We ran optB88-vdW on Ti2AlC MAX phase (P63/mmc) and found that its formation energy is -0.76 eV/atom.
When L10 FePt (P4/mmm) (on the r2SCAN structure) is calculated with RPA, the formation energy is -0.36 eV/atom. As measured, it has a formation enthalpy of -45.9 kJ/mol, or -0.238 eV per atom (give or take 0.02).
When calcium dicarbide (I4/mmm) is calculated with MACE-MPA-0 (a learned potential that was trained on PBE), at its own relaxed structure and not DFT's, the formation energy is 0.02 eV/atom. When it is measured, the formation enthalpy is -62.7 kJ/mol (298 K).
We ran revTPSS on thorium oxide telluride (P4/nmm) and found that its formation energy is -2.70 eV/atom.
We ran r2SCAN+D4 on spinel cadmium dichromium tetraoxide (Fd-3m) and found that its formation energy is -2.19 eV/atom.
We ran r2SCAN+rVV10 on tetragonal barium dicarbide (I4/mmm) and found that its formation energy is -0.08 eV/atom. In the lab, it shows a formation enthalpy of -17.7 kcal/mol, or -0.256 eV/atom (298 K).
When lithium manganese(II) phosphate (Pnma) is calculated with HSE, the formation energy is -2.40 eV/atom.
When CsGeB3O7 (Pna21) is calculated with r2SCAN+D3, the formation energy is -2.42 eV/atom.